Simulation summary

cadmium monoxide (No. 186) by GGA-PBEsol → cell volume per atom 16 Å³ per atom; vs observed: CdO (Fm-3m): volume 12.94 Å³/atom (diffraction)
zinc lanthanum bismuth oxide Zn2LaBiO6 (No. 148) by DD-r2SCANH → calculated smallest direct gap 4.227 eV
CdSnSTe (No. 10) by AM05 (remark: doubtful: it includes the strain energy of another functional's geometry) → enthalpy of formation -0.4 eV atom⁻¹
silicon(IV) selenide (No. 72), -1.5% axial strain in the [100] direction by LDA → calculated energy band gap 2.0 eV; vs observed: unstrained SiSe2 (phase not stated): band gap 2.4 eV
Rh3Ni3Ag2Al8 (P4/mmm) by HSE → bulk elastic modulus 159 GPa
Ir2Co2PtAl5 (C2/m) by v2-sregTM → calculated energy band gap 0.0 eV
HfSe3 (P21/m), +1% uniaxial strain along [100] by HSE06+D3 → lattice parameter a 5.421 Å, unit-cell parameter b 3.705 Å, cell length c 9.593 Å, density ρ 7.219 g/cm3, ⟨dNN⟩ 2.518 Å, shortest bond length from Se to its first coordination sphere 2.343 Å; vs observed: HfSe3 (P21/m): a = 5.379 Å (295 K, powder X-ray diffraction, on the paper's own axes)
Ga5N3As2 (No. 5) by r²SCAN → average N-site bond length (4 nearest neighbors) 2.012 Å